Simulation summary

Hf3ON3 (I-43m) by r²SCAN -> calculated VBM–CBM gap 0.00 eV
Sr₂LaCu₂Si₂S (R3̄m) by r²SCAN -> calculated VBM–CBM gap 0.00 eV
Sr₂NiRh₃O₈ (R3̄m) by r²SCAN -> calculated VBM–CBM gap 0.00 eV
HfNb (Imma) by r²SCAN -> calculated VBM–CBM gap 0.00 eV [experiment: HfNb (phase not stated): band gap 0 eV (a metal, no gap)]
Ba₂MgB₆O₁₂ (R3̄) by HSE06 -> calculated VBM–CBM gap 7.08 eV [experiment: optical gap 6.97 eV (single crystal, UV transmission cut-off)]
LiAl₅S₈ (I4̄m2) by r²SCAN -> calculated VBM–CBM gap 3.20 eV
BaSr₇Ac₈Ga₈Ti₈O₄₈ (F4̄3m) by PBE0 -> calculated VBM–CBM gap 5.62 eV
CdZnSiSe₄ (I4̄) by HSEsol -> calculated VBM–CBM gap 2.68 eV